DFT results

According to mBJ, Sr2CaPbSe4 (P2/m) has a computed band gap of 2.88 eV.

At the r2SCAN-L level, orthorhombic CrSeBr (Pmmn) (remark: doubtful: it includes the strain energy of another functional's geometry) shows an energy of formation of -0.90 eV per atom.

According to SevenNet-0 (machine-learned potential), YScSn (P4/nmm) has a bulk modulus of 68 GPa.

At the HSE06 level, monoclinic Ba2SiSe4 (P21/m) shows a mean distance from Se to its nearest neighbour of 2.264 Å.

At the GGA-PBEsol level, rhombohedral ordered PbS0.5Se0.25Te0.25 (R-3m) shows a volume of 28.1 Å³ per atom.

According to PET-OMat-S (machine-learned potential), Ta5Nb3C8 (R-3m) has an elastic constant C44 of 209.8 GPa and a Poisson's ratio (Hill average) of 0.258.

At the GGA-PBEsol level, the (101) surface of Mg4AlSn (P4/mmm) (7.7 Å film) shows a density of states within about 0.2 eV of the Fermi level of 0.257 states/eV per atom.

At the r²SCAN level, the neutral V_Ga defect in tetragonal MgPt2Ga (I4/mmm) (32 atoms per supercell) shows a mean outward shift of the defect site's first shell of neighbours of -0.026 Å and a largest shift of a host atom of 0.238 Å.

At the LDA level, the neutral V_P defect (site 1 of 6) in monoclinic In3Ga2AlP6 (Pm) (relative to the pure elements, supercell of 24 atoms) (remark: doubtful: it includes the strain energy of another functional's geometry) shows a defect formation energy of 2.84 eV.

At the GGA-PBEsol level, BeCd3TeSe3 (R3m) shows a bulk modulus of 54 GPa.

According to HSE06, a (001) slab of tetragonal CaPt4Ge2 (P42/mnm) (5.9-Å-thick slab) has a computed band gap of 0.00 eV.

According to HSE06, KSn2S4 (Cm) has an energy of formation of -0.69 eV per atom.

According to r²SCAN, the In_Cd defect (site 5 of 5) in orthorhombic Cd5ZnSe5Te (Pmm2) (1 out of 10) (remark: doubtful) has a net spin moment of the cell of 0.115 μB and a largest spin moment on one atom of 0.029 μB.

At the LDA level, a sheet of Sn2Pt2SSe7 (Cm) (1 layer) shows a computed band gap of 0.86 eV.

According to LAK, B-site Zn (site 1 of 5) in magnesium heptaboride (Imma) (1 in 28) has a computed widest gap near the Fermi level of 1.001 eV and a computed gap between filled and empty levels of 0.000 eV. Experimentally, undoped MgB7 (Imma) has a band gap of 1.9 eV (single crystal, UV-vis spectroscopy).

At the HSEsol level, the Te_S defect (site 1 of 3) in a sheet of ordered PtS1.5Se0.5 (5.56% Te-doped) (remark: doubtful) shows an ionization potential of 6.45 eV.